Simulation summary

compound  symmetry  system  functional  remark  result  measured
Ge2 Hf1 Si2 Ta3  #6  -  PET-MAD-S 1.6 (machine-learned potential)  -  arithmetic mean of the Voigt and Reuss shear moduli 84.66 GPa; Hill Young's modulus E$_H$ 219.5 GPa; Poisson's ratio from the Hill-averaged bulk and shear moduli 0.296; longitudinal acoustic velocity (polycrystalline average) 4.944 km/s; polycrystalline shear wave velocity 2.660 km/s; Debye temperature from elastic constants 350.8 K  -
Fe6 Pd1 Pt1  #123  -  EAM (force field)  without LO-TO splitting  highest-frequency Γ mode without LO–TO splitting 254 cm⁻¹  -
Ba1 Mg1 O7 Te2  #40  -1.5% [100] uniaxial strain  r2SCAN meta-GGA  -  volume 14.1 Å³/atom  unstrained Ba1 Mg1 O7 Te2 (Ama2): volume 14.04 Å³/atom (296 K, diffraction)
B2 RhAl  Pm-3m  -  GGA-PBEsol  -  bulk modulus K 213 GPa  -
α-Si$_3$N$_4$  -  under 3 GPa pressure  HSEsol  -  theoretical minimum direct band gap 6.046 eV  Si3N4 (P31c) at ambient pressure: optical gap 5.6 eV (powder, diffuse reflectance edge)
Al1 Lu4 Nb1 O10  #9  +1.5% (001) biaxial strain  GGA-PBE  -  electron effective mass 0.66 m_0  -
Bi2Sb2S3Te3  R3m  +3% biaxial strain in the (001) plane  PBE+D3(BJ)  -  volume 28.9 Å³/atom  -
orthorhombic BaTiO$_3$  -  -  GGA-PBEsol  -  total energy with respect to the Pm$\bar{3}$m structure -3.47 meV atom⁻¹  -
As4 Ga3 In2 P1  #160  -  HSE06 hybrid DFT  -  theoretical minimum direct band gap 0.826 eV  -
Ta2Sn2S6TeSe  P3m1  -  rVV10  -  crystallographic density D$_x$ 5.909 g/cm3; mean nearest-neighbour distance 2.597 angstrom; cell parameter a 3.635 angstrom; length of lattice vector c 24.51 angstrom; mean first-shell distance at the Ta site 2.568 angstrom  -
Pb1 Si1  #216  -  MS2  without LO-TO splitting  highest-frequency Γ mode without LO–TO splitting 296 cm⁻¹  -
Pd2Si  P63/mmc  at 6 GPa  SCAN  -  average DOS within approximately ±0.2 eV of the Fermi level 0.417 states/eV per atom  -
Ni1 Pt1 Si1  #216  -  DFT-LDA  doubtful: the cell is unstable against strain in DFT  second-order elastic constant C$_{11}$ 217.7 GPa; second-order elastic constant C$_{12}$ 201.0 GPa; second-order elastic constant C$_{44}$ -25.65 GPa  -
Ag5Cl4Br  C2/m  -1.5% biaxial strain in the (001) plane  MACE-MPA-0 (machine-learned potential)  -  strain energy 0.963 meV atom⁻¹; average in-plane stress (tensile positive) -0.456 GPa  -
WPtSe4  P2/m  at 1 GPa  r2SCAN+rVV10  -  average DOS within approximately ±0.2 eV of the Fermi level 0.515 states/eV per atom  -
Hf3TaTi2N6  C2/m  -4.5% biaxial strain in the (001) plane, other dimensions held  r2SCAN meta-GGA  -  mean nearest-neighbour distance 2.107 angstrom; shortest Hf–X distance (X in the first shell) 2.112 angstrom; first-shell Hf bond distance (max.) 2.194 angstrom  -